Pd6HfSn [Fm-3m] was studied in PET-OMAD-S (machine-learned potential), where its K0 equals 167 GPa.
Within PBEsol, MnCo4Al2In [Pmmm] is found to have a minimum optical phonon frequency ω_min at the Γ point (imaginary modes negative) of 87.91 1/cm.
Within MACE-MPA-0 (machine-learned potential), Zr3NbSi4 [Pm] is found to have a K0 of 159 GPa.
Cu2HfAs2 [P-3m1] was studied in LDA, where its formation enthalpy equals -0.42 eV atom⁻¹.
Within HISS, Ba2OsBiO6 [R-3] (remark: not the ground state) is found to have a magnetic moment of 0.30 μ_B/atom.
Measurements on PrSF (P4/nmm) find a volume of 18.06 Å³/atom (diffraction). PrSF [P4/nmm] was studied in r2SCAN, where its volume equals 18.1 Å3/atom.
SnSiGe2 [P3m1] (uniaxially strained by +4.5% along [1-100], zero transverse strain) was studied in AM05, where its calculated electronic band gap equals 0.00 eV.
Within PBEsol, cesium tetrafluoroaluminate (CsAlF4) [P4/mmm] is found to have a formation enthalpy of -3.34 eV atom⁻¹.